Simulation summary

We ran DFT-PBEsol on CdHfF₆ (P3, #143) and found that its energy relative to the R3̄ ordering is 75.50 meV per atom and its harmonic mean of the directional hole effective masses is 2.708 mₑ.
We ran DFT-PBEsol on Be₂CuScTe₄ (I4̄2m, #121) (at the lattice parameters of Be₂CuGaTe₄) and found that its elastic-constant Debye temperature TD is 155.4 K.
When Sc2SnO (P63/mmc) is calculated with OFR2, the formation energy per atom is -1.8 eV per atom.
We ran DFT-PBEsol on EuAuBi (P6₃/mmc, #194) and found that its formation energy per atom is -0.7 eV per atom.
When MnNi₂ (Immm, #71) is calculated with BEEF-vdW (remark: not the ground state; doubtful: it relaxed to a cell whose proportions differ from the given one's by over 8%), the volume is 12 Å^3/atom.
When HfZr2Pt4Bi4 (I-42m) (+1.12% shear strain between [100] and [001]) is calculated with MACE-MPA-0 (machine-learned potential), the strain energy per atom is 0.360 meV per atom and the shear stress component is 0.408 GPa.
When RbLiHgSe2 (I-4m2) is calculated with SevenNet-0 (machine-learned potential), the K0 is 18 GPa.
When AlNbO4 (P21212) is calculated with DFT-PBEsol (remark: without LO-TO splitting), the ω_max(Γ) is 821 cm-1.
When CaPb4Te2Se3 (Cm) is calculated with GFN1-xTB (tight binding), the volume is 27 Å^3/atom.
When Ge₃Bi₂Te₆ (R3m, #160) (-0.75% uniaxial deformation along [112̄0]) is calculated with HSE12, the electronic DOS in a window of about ±0.4 eV centered on the Fermi energy is 0.166 states/eV per atom.
When Mo₃SSe₅ (Cm, #8) is calculated with MACE-MPA-0+D3(BJ) (machine-learned potential), the K0 is 59 GPa.
We ran DFT-HSE06 on Sn₂Te₅ (C2/m, #12) and found that its calculated direct gap Eg,dir is 0.909 eV.
When LuCuP2Se6 (P-31c) is calculated with rev-vdW-DF2, the calculated bandgap is 0.8 eV.
We ran DFT-r2SCAN on GaAl₄P₂As₃ (I4̄m2, #119) and found that its elastic stiffness coefficient c13 is 59.07 GPa, its elastic stiffness coefficient c33 is 126.7 GPa, its elastic stiffness coefficient c44 is 62.54 GPa, its Poisson's ratio (Hill) is 0.250, its Vickers hardness (empirical model) is 7.388 GPa and its longitudinal wave velocity of the polycrystalline aggregate is 6.448 km/s.
When NaGaTe₂ (I4/mcm, #140) is calculated with DFT-r2SCAN, the volume is 29 Å^3/atom.
When ScY6GaN8 (P3m1) is calculated with SOGGA11-X, the energy at which optical absorption first reaches 10 per micrometre is 4.063 eV, the reflectance (589 nm) is 15.72 %, the real refractive index (589 nm) is 2.314, the optical constant k at λ = 589 nm is 0.000, the real refractive index (193 nm) is 2.648 and the optical constant k at λ = 193 nm is 0.919.
When Pd₄NiCoSn₂ (Pmmm, #47) is calculated with DFT-r2SCAN, the calculated bandgap is 0.0 eV.
We ran DFT-PBEsol on Ge₂Si₂C (Imm2, #44) (under biaxial strain of -3.6% in the (100) plane, other dimensions fixed) and found that its calculated bandgap is 0.0 eV.
When SnSe (Pm3̄m, #221) is calculated with DFT-r2SCAN, the crystallographic density Dx is 6.654 g/cm^3, the avg. NN distance rNN is 3.176 angstrom, the unit-cell parameter a is 3.668 angstrom and the average distance from the Se site to its 8 nearest neighbors is 3.176 angstrom. Experimentally, SnSe (orthorhombic, Pnma) has a density of 6.18 g/cm³.
We ran r2SCAN+rVV10 on Fe₃S₄ (C2/m, #12) and found that its electronic DOS in a window of about ±0.2 eV centered on the Fermi energy is 0.455 states/eV per atom, its spin polarisation of the electronic states near the Fermi level is -13.82 % and its largest atomic spin magnetic moment is 1.131 Bohr magnetons. Measurements on Fe3S4 (Fd-3m) find an ordered moment of 3.25 μB (for Fe, on the octahedral site, the larger of the two, at 10 K, by neutron powder diffraction).
We ran DFT-PBEsol on CuNiAl (P3m1, #156) (remark: without LO-TO splitting) and found that its ω_max(Γ) is 365 cm-1.
We ran SCAN on BaAu₂AlGa (Pmm2, #25) (under +3.6% shear between [010] and [001]) and found that its electronic DOS in a window of about ±0.2 eV centered on the Fermi energy is 0.540 states/eV per atom.
When BaMgF₄ (Cmcm, #63) (+2% uniaxial deformation along [010]) is calculated with DFT-r2SCAN (remark: doubtful: two programs disagree under PBEsol), the harmonic mean of the directional hole effective masses is 4.618 mₑ.
When ZnCuSn₂O₆ (R3, #146) is calculated with rMS-RPBEl, the electronic DOS in a window of about ±0.2 eV centered on the Fermi energy is 0.412 states/eV per atom, the spin polarisation of the electronic states near the Fermi level is -100 % and the largest atomic spin magnetic moment is 0.672 Bohr magnetons.